First-principles data

Calculations on GaSb₂O₄Br [P4/mmm] (using the InSb₂O₄Br cell parameters) with HSE yield a strong-absorption onset (α = 10 μm⁻¹) of 3.653 eV, a R(589 nm) of 17.44 %, a RI at 589 nm of 2.434, an optical extinction coefficient at a wavelength of 589 nm of 0.000, a RI at 193 nm of 2.712 and an optical extinction coefficient at a wavelength of 193 nm of 2.033.
Calculations on ZnCu₄Hf [F4̄3m] with PET-OMat-S (machine-learned potential) (remark: without LO-TO splitting) yield a top zone-centre optical mode of 345 cm⁻¹.
Calculations on Rb5LiSOTe [P4mm] with r2SCAN+D3(BJ)-ATM (remark: doubtful) yield a mh* (harmonic average over directions) of 2.158 mₑ.
With HLE17, we obtain for PbGe₄SeTe₄ [I4/mmm] (remark: doubtful) a mh* (harmonic average over directions) of 0.100 mₑ.
With PET-OMat-S (machine-learned potential), we obtain for NiCoAu₁₀ [I4/mmm] (remark: not the ground state) a lowest q = 0 optical phonon frequency ν_opt (minus sign if imaginary) of 36.16 cm⁻¹.
Calculations on CuTl₂SbS₄ [I4̄2m] with HSE yield a cell volume per atom of 28.5 Å³/atom.
With r²SCAN, we obtain for Pb3STe2 [I4/mmm] a cell volume per atom of 32.3 Å³/atom.
Calculations on ZnPdRhAg [F4̄3m] with PET-MAD-S 1.6 (machine-learned potential) yield a ΔHf of -0.15 eV atom⁻¹.
With BEEF-vdW, we obtain for HfZrRh6 [P4/mmm] a N(E) within ~0.2 eV of EF of 0.902 states/eV per atom.
With MACE-MPA-0 (machine-learned potential), we obtain for Ru₃Sc₃Ge₂Si [P6̄2m] (remark: without LO-TO splitting) a top zone-centre optical mode of 372 cm⁻¹.
With HSE, we obtain for AuAg₂Cs₃Cl₆ [C2/m] an electron effective mass of 0.64 mₑ.
Calculations on Al₆RhRu₅ [P4/mmm] with PET-OMat-S (machine-learned potential) (remark: without LO-TO splitting) yield a top zone-centre optical mode of 349 cm⁻¹.
Calculations on HgSc4As4Se [R3m] (+3% uniaxial strain along [11-20]) with r²SCAN yield a cell volume per atom of 28.6 Å³/atom.
In experiments on unstrained GaSb (F-43m), the band gap is 0.68 eV (300 K). Calculations on GaSb (strained +4.5% in shear between [110] and [001]) with HSE yield a computed Eg of 0.58 eV.
With vdW-DF3-opt2, we obtain for Mo₃V [Immm] a cell volume per atom of 14.9 Å³/atom.
With rev-vdW-DF2, we obtain for AgIrMo₅Ti [Pmm2] a N(E) within ~0.2 eV of EF of 1.077 states/eV per atom.
With r²SCAN, we obtain for CdLiCsF₆ [P312] (remark: without LO-TO splitting) a top zone-centre optical mode of 449 cm⁻¹.
Calculations on Ge₅Pb₃C₆ [Cm] with HISS yield a cell volume per atom of 17.0 Å³/atom.
In experiments on Mg3BN3 (P63/mmc) at ambient pressure, the volume is 12.46 Å³/atom (diffraction). With HSE, we obtain for Mg₃BN₃ [P4/mmm] (external pressure of 4 GPa) a cell volume per atom of 10.3 Å³/atom.
Calculations on Pb₂Co₂Sr [I4/mmm] (using the SrCo₂Sn₂ cell parameters) with HSE (remark: without LO-TO splitting) yield a top zone-centre optical mode of 247 cm⁻¹.
Calculations on TiZr₂HfN₄ [Pmm2] with rev-vdW-DF2 yield a ΔHf of -1.87 eV atom⁻¹.
With WC, we obtain for AuK₅I₂Br₂ [Cm] a computed Eg of 3.43 eV.
Calculations on AgTl2GaF6 [P-3m1] with GGA-PBEsol yield a static dielectric constant ε0 of 17.6.
Calculations on SnPt₂Ca₂ [Immm] with r²SCAN (remark: without LO-TO splitting) yield a top zone-centre optical mode of 204 cm⁻¹.
With GGA-PBEsol, we obtain for CdBeGeSO₃ [P1] a cell volume per atom of 14.1 Å³/atom.
With DD-RSH-CAM, we obtain for TiMgF₆ [Fm3̄m] a computed direct band gap of 11.54 eV.
Calculations on InGaScP3 [P63mc] with HSE yield an electron effective mass of 0.49 mₑ.
Calculations on In₂Pt₄YCa [P6̄m2] with r2SCAN+SOC yield a N(E) within ~0.2 eV of EF of 0.381 states/eV per atom.
With PET-OMAD-S (machine-learned potential), we obtain for ZnMg₃Si₂O₈ [R3̄m] a bulk modulus of 183 GPa.
Calculations on AlCrMnW [F4̄3m] with MACE-MPA-0 (machine-learned potential) yield a shear modulus (VRH average) of 93.27 GPa, an aggregate Young's modulus Y (VRH) of 243.5 GPa, a single-crystal elastic constant C11 of 313.2 GPa, a single-crystal elastic constant C12 of 156.6 GPa, a single-crystal elastic constant C44 of 104.8 GPa and a Voigt-Reuss-Hill Poisson ratio ν_VRH of 0.306.
With HSE, we obtain for AlYN₂ [P3m1] (-3% [11̄00] uniaxial strain) a computed Eg of 2.84 eV.
With PET-OMAD-S (machine-learned potential), we obtain for AlCu₂Pd [P4/mmm] a shear modulus (VRH average) of 59.14 GPa, an aggregate Young's modulus Y (VRH) of 157.2 GPa, a single-crystal elastic constant C11 of 197.5 GPa, a single-crystal elastic constant C12 of 137.2 GPa, a single-crystal elastic constant C13 of 126.8 GPa and a single-crystal elastic constant C33 of 199.4 GPa.